Simulation summary

At the HSE06@PBE level, Ga3Al4P2As5 (Cm) (ε_biax = -2% in the (010) plane) shows a calculated Eg of 1.78 eV. According to MACE-MPA-0 (machine-learned potential), Ta3Co3Ge2Si (P-6) has a ΔEf of -0.44 eV atom⁻¹. At the PBE+D3(BJ) level, ScBP2 (P-3m1) (ε_[0001] = +1.5%, uniaxial) shows an electronic DOS in a window of about ±0.2 eV centered on the Fermi energy of 0.480 states/eV per atom, an energy relative to the unstrained structure of 2.557 meV/atom and a uniaxial stress (tension positive) of 3.726 GPa. At the rev-vdW-DF2 level, Pb3SSe2 (Immm) shows a ΔEf of -0.63 eV atom⁻¹. At the GW (G₀W₀@PBE) level, tetragonal germanium oxide (+2% strain along [001], no Poisson relaxation) shows a calculated Eg of 2.84 eV. Measurements on unstrained GeO2 (rutile, P42/mnm) find a band gap of 4.68 eV (10 K, optical absorption). At the MS2 level, Cs2CdSe2O6 (R-3m) (ε_biax = +1.5% in the (10-10) plane) shows a calculated Eg of 4.42 eV. At the RPBE level, TiPdSi2 (Pmc21) (ε_biax = +0.5% in the (100) plane) shows an electronic DOS in a window of about ±0.2 eV centered on the Fermi energy of 0.421 states/eV per atom. At the GGA-PBEsol level, BaSrHfSnO6 (P42/mmc) shows a volume of 13.9 Å3/atom. According to MACE-MPA-0 (machine-learned potential), CrPO2S2 (Cmmm) (remark: doubtful: it relaxed to a cell whose proportions differ from the given one's by over 8%) has a Hill shear modulus of 54.81 GPa and an E_Hill of 144.3 GPa. At the HSE level, alpha-trisilicon tetranitride (P31c) (ε_biax = -2% in the (0001) plane) shows a calculated lowest direct band-gap energy E_dir of 6.543 eV. Experiment gives unstrained Si3N4 (P31c) an optical gap of 5.6 eV (powder, diffuse reflectance edge). At the GGA-PBE level, hafnium titanate (P-4m2) shows a calculated Eg of 2.37 eV. Experiment gives HfTiO4 (orthorhombic, Pbcn) an optical gap of 3.42 eV (nanostructure, nanocrystalline sputtered film, allowed indirect transition, optical transmission). At the GGA-PBEsol level, HgMg2Te3 (P3m1) shows a C13 of 25.97 GPa, a C33 of 58.85 GPa and a C44 of 10.53 GPa. According to GGA-PBEsol, Ni2GaAl (Fm-3m) has a volume of 11.8 Å3/atom. At the GLLB-SC level, tetragonal lead titanium oxide (P4mm) (ε_[001] = +3%, uniaxial) (remark: doubtful) shows an electron effective mass of 1.10 m_0. According to GGA-PBEsol, Sr3Mn2O7 (I4/mmm) has a D_calc of 5.629 g/cc, an average nearest-neighbor distance ⟨dNN⟩ of 2.061 Å, a unit-cell edge length a of 3.789 Å, a lattice parameter c of 19.92 Å and a ⟨d⟩ from the Mn site to its 6 NNs of 1.900 Å. According to PBE+SOC, tetragonal zirconium oxide (P = 2.5 GPa) has an electron effective mass of 0.77 m_0.